DFT results

HgAlAsSe (space group R3m) by PBEsol+D3(BJ) => minimum optical phonon frequency ω_min at the Γ point (imaginary modes negative) 33.05 1/cm
Hf3P4V (space group P3m1), in the unit cell of Hf3TiP4 by DFT (PBEsol) (remark: without LO-TO splitting) => highest optical phonon frequency at Γ 394 1/cm
O6PbSnTi2 (space group Amm2) by r2SCAN meta-GGA => lattice parameter a 3.819 angstrom, unit-cell edge length b 7.607 angstrom, crystallographic density Dx 6.397 g/cm³, ⟨dNN⟩ 1.965 angstrom, average distance between Ti and its 5 nearest neighbours 1.932 angstrom
hexagonal titanium diboride by PET-MAD-S 1.6 (machine-learned potential) => volume per atom 8.5 Å³ per atom [experimental value: volume = 8.59 Å³/atom (diffraction)]
AgCuGeHgSe4 (space group I-4) by HSE06 hybrid DFT (remark: doubtful: it includes the strain energy of another functional's geometry) => ΔHf -0.32 eV per atom
O4SnZr (space group C2/c) by HSE06+BSE => binding energy of the lowest zero-momentum exciton 0.561 eV, excitation energy of the lowest-lying bright excitonic state 4.615 eV, real part of the complex refractive index at 589 nm with excitonic effects 2.185
Al2SSi (space group I-42d), -2% [100] uniaxial strain by PBE0 => computed lowest direct band-gap energy E_dir 2.780 eV
Ba3Lu2O6 (space group I4/mmm) by SCAN+rVV10 => electron effective mass m* 1.14 m₀
CGaNbZr (space group P-6m2) by r2SCAN meta-GGA => volume per atom 15.6 Å³ per atom
chalcopyrite CaGeN2 by DFT (PBEsol) => ΔHf -0.79 eV per atom
H6RhY (space group R-3m) by revM06 => computed bandgap 3.66 eV
SnNb2GaSb2 (space group P-4m2) by DFT (PBEsol) => bulk modulus B 128 GPa